DFT results

## NbO5Ta [Pmc21, orthorhombic]
r²SCANh results
calculated smallest direct gap: 3.908 eV

## N8PbSi5 [I-4, tetragonal]
GFN1-xTB (tight binding) results
calculated band gap: 2.3 eV

## ordered MgS0.5Se0.5 [P3m1, trigonal]
mBJ results
calculated smallest direct gap: 4.186 eV

## ScZn5 [P6/mmm]
DFT (LDA) results
density of states within about 0.2 eV of the Fermi level: 0.392 states/eV per atom

## O6PbSrZr2 [Fm-3m, cubic]
MACE-MPA-0 (machine-learned potential) results
bulk modulus: 159 GPa

## Pb5SiC2 [P3m1]
DFT (PBEsol) results
density of states within about 0.2 eV of the Fermi level: 0.465 states/eV per atom

## calcite-type BInO3
HSEsol results
calculated smallest direct gap: 4.705 eV

## t-HfO2, at 2 GPa
DFT (PBE) results
calculated smallest direct gap: 4.760 eV
experiment: HfO2 (phase not stated) at ambient pressure: smallest direct gap 5.9 eV

## AsSbSeTe2 [Cm, monoclinic]
r²SCAN+rVV10 results
remark: doubtful: it includes the strain energy of another functional's geometry
energy of formation: -0.1 eV/atom

## Hf2NbO8Zr [P-4m2, tetragonal], +1.5% uniaxial strain along [110], other dimensions held
MACE-MPA-0 (machine-learned potential) results
energy relative to the unstrained cell: 3.657 meV/atom
uniaxial stress, positive in tension: 6.809 GPa

## MnP-type NiSi [Pnma, orthorhombic], at 5 GPa
DFT (PBEsol) results
remark: without LO-TO splitting
top optical phonon: 423 cm-1
experiment: NiSi (Pnma): highest zone-centre phonon 398 cm⁻¹ (film, Raman scattering at room temperature)

## BiMnNa [P4/nmm, tetragonal], +0.75% biaxial strain in the (110) plane
DFT (r2SCAN) results
lattice constant a: 4.544 Å
lattice constant c: 7.688 Å
density: 6.002 g/cm³
mean distance to the nearest neighbour: 3.012 Å
shortest distance from Na to its first shell of neighbours: 3.312 Å
strain normal to the (110) plane: -0.487 %
experiment: unstrained BiMnNa (P4/nmm): a = 4.527, c = 7.672 Å (powder, 16 K, neutron diffraction)